HSEsol run on 3C-SiC (space group F-43m), +0.5% biaxial strain in the (110) plane finished: computed direct gap Eg,dir = 5.611 eV; vs experiment: unstrained SiC (3C, F-43m): smallest direct gap 6.0 eV (298 K)
AM05 run on Ca₄AsBiO (space group No. 107), keeping the Ca₄AsSbO lattice finished: computed direct gap Eg,dir = 1.158 eV
DSH run on SnAg₂MgS₄ (space group No. 111), -1% biaxial strain parallel to (001) finished: computed direct gap Eg,dir = 2.254 eV
HSE06 hybrid DFT run on InAgMg₂Se₄ (space group No. 121), pressure: 4 GPa finished: computed direct gap Eg,dir = 2.403 eV
HSE06 hybrid DFT run on Ga₃NP₂ (space group No. 44) finished: computed direct gap Eg,dir = 1.233 eV
HSE06+D3 run on SBr (space group No. 41), pressure: 2 GPa finished: computed direct gap Eg,dir = 3.230 eV
rev-vdW-DF2 run on AlGaSeS (space group No. 156), -2% biaxial strain parallel to (0001) finished: computed direct gap Eg,dir = 2.034 eV
TPSSh run on TeS2 (space group P-3m1), -3% biaxial strain in the (0001) plane finished: computed direct gap Eg,dir = 0.991 eV
HISS run on Zn₃CdSe₃Te (space group No. 156) finished: computed direct gap Eg,dir = 1.084 eV
HSE06+D3(BJ) run on tungstenite (tungsten disulfide) (space group No. 194), pressure: 4.5 GPa finished: computed direct gap Eg,dir = 2.341 eV; vs experiment: WS2 (P63/mmc) at ambient pressure: smallest direct gap 1.97 eV (spectroscopic ellipsometry)
r2SCAN meta-GGA run on KRbNaSb (space group No. 216) finished: computed direct gap Eg,dir = 0.709 eV
DFT-LDA run on BiInRb₂I₆ (space group No. 146), pressure: 1 GPa finished: computed direct gap Eg,dir = 0.793 eV
M06-2X run on Zn₆S₂SeTe₃ (space group No. 156) finished: computed direct gap Eg,dir = 3.833 eV
HISS run on CuK₄CsO₂Se (space group No. 123), +0.75% axial strain in the [001] direction finished: computed direct gap Eg,dir = 3.118 eV
HSE06 hybrid DFT run on Hg₂Pb₃SSe₄ (space group No. 160), keeping the Cd₃Hg₂SSe₄ lattice finished: computed direct gap Eg,dir = 1.046 eV
HSE06 hybrid DFT run on KGaSi (space group P-6m2) finished: computed direct gap Eg,dir = 0.981 eV